Calculated properties

Within r²SCAN+rVV10, Ga₃Nd₃Ge₂O₁₀S₃ [No. 190] is found to have a formation energy of -2.40 eV per atom.

Within rVV10, Ga₄BaSe₇ [No. 7] is found to have a formation energy of -0.85 eV per atom.

Within HSE06+D3, In₂BP₃O₁₂ [No. 176] is found to have a formation energy of -2.24 eV per atom.

Within RPBE, CdP₄ [No. 14] is found to have a formation energy of -0.08 eV per atom.

Measurements on TlSe (I4/mcm) find a formation enthalpy of -61.3 kJ/mol (298 K). tetragonal TlSe [I4/mcm] was studied in PET-OMATPES (a learned potential that was trained on r²SCAN), at its own relaxed structure and not DFT's, where its formation energy equals -0.38 eV per atom.

Experiment gives RuHf (Pm-3m) a formation enthalpy of -184 kJ/mol (by calorimetry). Within optB86b-vdW, B2 RuHf is found to have a formation energy of -0.79 eV per atom.

Within HSE06, corrected for spin-orbit coupling, FePb₄Sb₆S₁₄ [No. 14] is found to have a formation energy of -0.36 eV per atom.

Within BLYP, TbInO3 [P63cm] is found to have a formation energy of -2.64 eV per atom.

Within revPBE, Gd-211 (CuGd₂BaO₅) is found to have a formation energy of -2.48 eV per atom.

CsYZnSe3 [Cmcm] was studied in BLYP, where its formation energy equals -1.50 eV per atom.

As measured, InSb (F-43m) has a formation enthalpy of -29.3 kJ/mol (zincblende, 298 K). InSb-I was studied in r²SCAN+rVV10, where its formation energy equals -0.20 eV per atom.

Within rVV10, alpha-IrV [No. 65] is found to have a formation energy of -0.51 eV per atom.

Within vdW-DF2, delafossite AgInO2 [R-3m] is found to have a formation energy of -1.24 eV per atom.

In the lab, PbCl2 (Pnma) shows a formation enthalpy of -359.6 kJ/mol (PbCl2 structure). cotunnite (PbCl₂) was studied in r²SCAN+rVV10, where its formation energy equals -1.46 eV per atom.

Within BLYP, CsLiSO4 [Pnma] is found to have a formation energy of -1.87 eV per atom.

Within r²SCAN-L, Th₂Cu₃K₃S₇ [No. 63] is found to have a formation energy of -1.50 eV per atom.

As measured, CrN (Fm-3m) has a formation enthalpy of -28.2 kcal/mol (rock salt (B1), 298 K). Within BLYP, rock-salt CrN [No. 225] is found to have a formation energy of -0.43 eV per atom.

NiLaO₂ [No. 123] was studied in optB86b-vdW, where its formation energy equals -2.35 eV per atom.

B2 IrZr was studied in r²SCAN+D3, where its formation energy equals -0.84 eV per atom.

In the lab, Na2WO4 (Fd-3m) shows a formation enthalpy of -1542 kJ/mol (298 K, Kubaschewski's thermochemical tables). Na2WO4 [Fd-3m] was studied in rVV10, where its formation energy equals -2.33 eV per atom.

Experimentally, MnS (F-43m) has a formation enthalpy of -47.6 kcal/mol (β, sphalerite, 298 K). Within PBE0, β-MnS [No. 216] is found to have a formation energy of -1.23 eV per atom.

Experimentally, Th3N4 (R-3m) has a formation enthalpy of -1.947 eV/atom (298 K). Within r²SCAN-L, Th3N4 [R-3m] is found to have a formation energy of -1.80 eV per atom.

Experimentally, NiZr2 (I4/mcm) has a formation enthalpy of -93.5 kJ/mol (by direct synthesis calorimetry). C16 NiZr₂ [No. 140] was studied in r²SCANh, where its formation energy equals -0.28 eV per atom.

Bi12SiO20 [I23] was studied in DFT (r2SCAN), where its formation energy equals -1.47 eV per atom.

Within PBE+D3, KV₂O₁₃I₃ [No. 46] is found to have a formation energy of -1.21 eV per atom.

Experiment gives AlO2H (Pnma) a formation enthalpy of -2004.1 kJ/mol for Al2O2(OH)2 (diaspore, 298 K). diaspore (AlO₂H) [No. 62] was studied in DFT (r2SCAN), where its formation energy equals -2.51 eV per atom.

Experiment gives P4S3 (Pnma) a formation enthalpy of -224.2 kJ/mol (298 K). Within optB88-vdW, alpha-P4S3 [Pnma] is found to have a formation energy of -0.14 eV per atom.

Within r²SCAN+rVV10, ZnLi₂Ge [No. 216] is found to have a formation energy of -0.36 eV per atom.

When KF (Fm-3m) is measured, the formation enthalpy is -576 kJ/mol. Within vdW-DF2, rock-salt KF is found to have a formation energy of -3.03 eV per atom.

orthorhombic ZnSiN₂ [No. 33] was studied in DFT (r2SCAN), where its formation energy equals -0.96 eV per atom.

In experiments on CaS (Fm-3m), the formation enthalpy is -477 kJ/mol (oldhamite, 298.15 K). rock-salt CaS was studied in r²SCAN+D4, where its formation energy equals -2.47 eV per atom.

double perovskite WMgBa₂O₆ [No. 225] was studied in DFT (r2SCAN), where its formation energy equals -3.01 eV per atom.